Calculated properties

1. Ag1 Al1 Hf2 O6 (P4/mmm): DFT-PBEsol (remark: doubtful: it includes the strain energy of another functional's geometry) formation energy -2.24 eV per atom
2. Zr3S (R-3c): DFT-PBEsol formation energy -0.83 eV per atom
3. Ga3P2As (P-3m1): PET-OMAD-S (machine-learned potential) formation energy -0.07 eV per atom
4. Ca1 Eu1 O6 Ti2 (P4/mmm): MACE-MPA-0 (machine-learned potential) formation energy -3.26 eV per atom
5. Pb1 Se1 Sn1 Te1 (R3m): vdW-DF formation energy -0.49 eV per atom
6. YScInN3 (Imm2): MACE-MPA-0+D3(BJ) (machine-learned potential) formation energy -1.25 eV per atom
7. InScAlN3 (P3m1): BLYP (remark: doubtful: it includes the strain energy of another functional's geometry) formation energy -1.14 eV per atom
8. Al1 Ga2 O6 Sc1 (P4/mmm): DFT-PBE formation energy -1.48 eV per atom
9. Fe1 Ge2 Ni1 (Pmc21): rSCAN (remark: doubtful: it includes the strain energy of another functional's geometry) formation energy -0.08 eV per atom
10. Co1 Mo1 Ru1 Ti3 (P4mm): DFT (r2SCAN) (remark: doubtful: it includes the strain energy of another functional's geometry) formation energy -0.43 eV per atom
11. aluminum chloride (Pm-3m): DFT (r2SCAN) formation energy -1.45 eV per atom; vs lab value: AlCl3 (C2/m): formation enthalpy = -704.2 kJ/mol (298.15 K)
12. ordered InSb0.4As0.6 (C2): DFT (LDA) formation energy -0.16 eV per atom
13. ordered TiGa0.5Al0.5 (Pmm2): rev-vdW-DF2 (remark: doubtful: it includes the strain energy of another functional's geometry) formation energy -0.44 eV per atom
14. Ga1 O3 Sc1 (Cm): DFT-PBE formation energy -2.59 eV per atom
15. LaNiSi (I41md): DFT-PBE formation energy -0.73 eV per atom
16. Ca2 O6 Sn1 Zr1 (Fm-3m): LAK formation energy -2.96 eV per atom
17. rhombohedral potassium niobate (R3m), relaxed from the Cc phase: MACE-MPA-0 (machine-learned potential) formation energy -2.60 eV per atom; vs lab value: KNbO3 (orthorhombic perovskite, Amm2): formation enthalpy = -1336 kJ/mol, or -2.769 eV/atom (powder, 298 K, oxide melt solution calorimetry with thermochemical cycle)
18. Ir3 Ni1 Si4 (R3): PET-OMat-S (machine-learned potential) formation energy -0.55 eV per atom
19. tin telluride (R-3m): MACE-MPA-0 (machine-learned potential) (remark: doubtful: it includes the strain energy of another functional's geometry) formation energy -0.26 eV per atom; vs lab value: SnTe (Fm-3m): formation enthalpy = -60.7 kJ/mol (298 K)
20. As2 Au1 Mn1 Sr1 (I-4m2): DFT-PBEsol formation energy -0.48 eV per atom
21. ordered CoRuGe0.5Si1.5 (Pm): SevenNet-l3i5 (machine-learned potential) formation energy -0.48 eV per atom
22. C2 Hf1 Ta1 (P-4m2): PET-OMat-S (machine-learned potential) formation energy -0.27 eV per atom
23. Bi1 Nb1 O6 Sr2 (P4/mmm): SevenNet-0 (machine-learned potential) formation energy -2.27 eV per atom
24. Al2 O6 Sc1 Y1 (I-42m): DFT (r2SCAN) formation energy -3.50 eV per atom
25. ordered Al0.5In0.5As (P4/mmm): PW91 (remark: doubtful: it includes the strain energy of another functional's geometry) formation energy 0.08 eV per atom
26. tetragonal sodium niobate (P4/mbm): DFT (LDA) (remark: doubtful: it includes the strain energy of another functional's geometry) formation energy -2.84 eV per atom; vs lab value: NaNbO3 (orthorhombic, Pbcm): formation enthalpy = -1287 kJ/mol, or -2.668 eV/atom (298 K)
27. ordered AlP0.625As0.375 (Pm): DFT-PBEsol (remark: doubtful: it includes the strain energy of another functional's geometry) formation energy -0.51 eV per atom
28. F1 Gd1 O4 S1 (Pnma): PBE+U formation energy -2.97 eV per atom
29. Hf6AlSiC4 (P-6m2): optB88-vdW formation energy -1.01 eV per atom
30. MnFeCo3Pt3 (P4mm): DFT-PBEsol formation energy -0.08 eV per atom
31. Ni1 Pt2 Si6 (Immm): DFT (r2SCAN) (remark: doubtful: it includes the strain energy of another functional's geometry) formation energy -0.38 eV per atom
32. Pb3CdSSe3 (R3m): DFT-PBE (remark: doubtful: it includes the strain energy of another functional's geometry) formation energy -0.52 eV per atom